Simulation summary

Pd-Sn compound Pd3Sn (P-6m2, No. 187) / GGA-PBEsol (remark: doubtful) / electronic density of states near the Fermi level (within about 0.2 eV) 0.706 states/eV per atom
CuFeSeTe (Pmm2, No. 25), (001)-plane biaxial strain: +1.6% / rev-vdW-DF2 / cell length a 3.945 Å / cell parameter along the b axis 3.947 Å / c lattice constant 5.625 Å / crystallographic density Dx 6.179 g/cm3 / average nearest-neighbour interatomic distance 2.466 Å / shortest center-to-vertex distance in the Se coordination polyhedron 2.422 Å
Be2C (Fm-3m), -1.5% uniaxial strain along [111] / GGA-PBEsol / electron band mass 0.30 m0
In2AlAs3 (P3m1) / PET-OMAD-S+D3(BJ) (machine-learned potential) / G_VRH 27.37 GPa / Young's modulus (Voigt–Reuss–Hill average) 71.72 GPa / second-order elastic constant C11 105.3 GPa / second-order elastic constant C12 44.93 GPa / second-order elastic constant C13 37.56 GPa / second-order elastic constant C33 115.9 GPa
BiSbI6, sheet / GGA-PBEsol / lowest optical phonon frequency at Γ (imaginary shown as negative) 26.38 cm^-1
Nb5N6 (niobium nitride) (P63/mcm, No. 193) / rev-vdW-DF2 (remark: doubtful) / electronic density of states near the Fermi level (within about 0.4 eV) 0.284 states/eV per atom
LiPdGaCl6 (lithium palladium gallium chloride) (P-31c, No. 163) / MACE-MPA-0 (machine-learned potential) / volume per atom 21 Å³/atom
zinc(II) oxide, (0001)-plane biaxial strain: -0.75% / MACE-MPA-0 (machine-learned potential) / volume per atom 12 Å³/atom; vs expt.: unstrained ZnO (P63mc): volume = 11.90 Å³/atom (298 K, diffraction)
Be-Pt compound Be12Pt (I4/mmm, No. 139), uniaxial [001] strain of +2.25% / r²SCAN / volume per atom 9 Å³/atom
LaYV2O8 (lanthanum yttrium vanadium oxide) (I-4m2, No. 119), under +1.12% shear between [110] and [001] / GGA-PBEsol / theoretical minimum direct energy gap 2.948 eV
CuAu-ordered In0.5Ga0.5Sb / GGA-PBE / bulk modulus B0 40 GPa
HfTiS2Se2, sheet, +1.5% uniaxial strain along a shortest lattice vector / SCAN / IP 5.9 eV
Pb6S5Se (C2/m, No. 12), (100)-plane biaxial strain: -1.5% / PET-OMat-S (machine-learned potential) / strain energy per atom 3.531 meV/atom / avg. in-plane stress (+ = tension) -1.392 GPa
SnPtS4 (tin platinum sulfide) (P-3m1, No. 164), (0001) in-plane biaxial strain of +2%, no out-of-plane cell relaxation / r2SCAN+rVV10 / theoretical band-gap energy 1.0 eV
Cd3SeTe2 (Cm, No. 8), uniaxial [001] strain of -1% / GGA-PBEsol (remark: doubtful: the differences between the cells may be largely numerical noise or rounding) / electron band mass 0.05 m0
Sr2CaMoO6 (strontium calcium molybdenum oxide) (Fm-3m, No. 225), at 6 gigapascals / GGA-PBE / electron band mass 0.80 m0
tungsten mononitride (P63/mmc, No. 194) / r²SCAN / ΘD (elastic) 421.3 K
cubic STO, (001)-plane biaxial strain: -1% / LDA / strain energy per atom 3.426 meV/atom / avg. in-plane stress (+ = tension) -4.524 GPa
β-tetrabromosilane, uniaxial [001] strain of -1.5% / r2SCAN+rVV10 / theoretical band-gap energy 4.6 eV
titanium(IV) sulfide (P-3m1, No. 164), (0001)-plane biaxial strain: +3% / LDA / volume per atom 18 Å³/atom; vs expt.: unstrained TiS2 (P-3m1): volume = 19.14 Å³/atom (diffraction)
Rh2Cu (I4/mcm), +1.5% biaxial strain in the (100) plane / LDA / electronic density of states near the Fermi level (within about 0.2 eV) 1.805 states/eV per atom / spin polarization around the Fermi energy 1.76 % / maximum spin magnetic moment on a single atom 0.618 μB
Mg3BiPAs2 (P-6m2), at 2 GPa / GGA-PBEsol / volume per atom 28 Å³/atom
rock-salt strontium sulphide (Fm-3m, No. 225) / SevenNet-l3i5+D3(BJ) (machine-learned potential) / G_VRH 28.45 GPa / Young's modulus (Voigt–Reuss–Hill average) 72.32 GPa / second-order elastic constant C11 113.6 GPa / second-order elastic constant C12 22.12 GPa / second-order elastic constant C44 20.50 GPa / Poisson's ratio νH in the Hill approximation 0.271
Zn3S2Se (P3m1, No. 156), (0001) in-plane biaxial strain of +3.6%, no out-of-plane cell relaxation / GGA-PBEsol / theoretical minimum direct energy gap 1.210 eV
LaSbIn2O6 (P-3m1, No. 164), at 1.5 gigapascals / PET-OMAD-S (machine-learned potential) / volume per atom 15 Å³/atom
GaAlNAs (R3m, No. 160) / vdW-DF-cx (remark: doubtful: it includes the strain energy of another functional's geometry) / formation energy -0.2 eV/atom
gallium(III) arsenide, under +4.5% shear between [110] and [001] / GGA-PBEsol (remark: without LO-TO splitting) / highest phonon wavenumber at q = 0 (without LO–TO splitting) 268 cm^-1; vs expt.: unstrained GaAs (F-43m): highest zone-centre phonon = 267.5 cm⁻¹ (zone-centre TO phonon)
NaCl-type cesium bromide / GGA-PBEsol / theoretical band-gap energy 4.3 eV; vs expt.: CsBr (Pm-3m): band gap = 7.3 eV
Hg7S2Se5 (R3m, No. 160) / MACE-MPA-0 (machine-learned potential) / second-order elastic constant C44 11.25 GPa / Poisson's ratio νH in the Hill approximation 0.354 / isotropic aggregate VP 2.823 km/s / isotropic aggregate VS 1.342 km/s / ΘD (elastic) 144.7 K
nitratine (NaNO3) (R-3c), -2.4% biaxial strain in the (0001) plane / PBE+D3 / volume per atom 12 Å³/atom; vs expt.: unstrained NaNO3 (R-3c): volume = 12.28 Å³/atom (diffraction)
HfTaNbTiO8 (Cmm2) / BLYP / electronic density of states near the Fermi level (within about 0.4 eV) 0.471 states/eV per atom / spin polarization around the Fermi energy 42.96 % / maximum spin magnetic moment on a single atom 0.678 μB
LaPb2TaO6 (lanthanum lead tantalum oxide) (R3, No. 146) / GGA-PBEsol / formation energy -2.3 eV/atom